Computed values

1. GeO$_2$Pb (P4mm): rev-vdW-DF2 compression modulus 42 GPa
2. 4H-ZnS (P63mc), +1.5% biaxial strain in the (0001) plane: Stillinger-Weber (force field) volume 20.0 Å3/atom; vs experiment: unstrained ZnS (4-layer polytype, P63mc): volume = 19.81 Å³/atom (diffraction)
3. GeSSe (P3m1): PET-OMAD-S+D3(BJ) (machine-learned potential) (remark: without LO-TO splitting) highest-frequency Γ mode without LO–TO splitting 356 cm^-1
4. PdNiSi2 (Pmc21): DFT (PBEsol) (remark: doubtful: it includes the strain energy of another functional's geometry) ΔH$_f$ -0.57 eV atom⁻¹
5. O$_6$Sr$_2$TaTi (P4/mmm), +1.5% equibiaxial strain in (001): PW91 computed VBM–CBM gap 0.00 eV
6. LaNaPt$_{10}$ (P6/mmm): DFT (PBEsol) D$_{calc}$ 16.32 g cm⁻³, average nearest-neighbor distance ⟨d$_{NN}$⟩ 2.734 angstrom, a-axis lattice constant 5.333 angstrom, unit-cell edge length c 8.727 angstrom, average first-shell bond length around the Pt site 2.669 angstrom
7. fcc nickel: DFT (PBEsol) compression modulus 227 GPa; vs experiment: bulk modulus = 186 GPa (fcc)
8. MoO$_6$Sr$_2$W (Fm$\bar{3}$m): LDA+U (remark: doubtful) spin polarization near the Fermi level -99.87 %
9. BaFLiTe (P4/nmm): HSE03 computed VBM–CBM gap 3.21 eV
10. CdHgSe$_3$Zn (Cm), at the lattice parameters of CdHgZnS$_3$: DFT (r2SCAN) computed VBM–CBM gap 0.88 eV
11. C$_6$Hf$_5$Nb (C2/m), -1% equibiaxial strain in (001): DFT (PBE) electronic DOS in a window of about ±0.4 eV centered on the Fermi energy 0.185 states/eV per atom, E$_{strained}$ − E$_{unstrained}$ 4.428 meV atom⁻¹, mean in-plane stress σ$_∥$ (positive = tensile) -5.794 GPa
12. CN$_2$Nb$_2$V (P3m1): PET-OMAD-S (machine-learned potential) G$_H$ 109.3 GPa, E$_{Hill}$ 291.2 GPa, C$_{11}$ 466.1 GPa, C$_{12}$ 180.2 GPa, C$_{13}$ 220.7 GPa, C$_{33}$ 430.3 GPa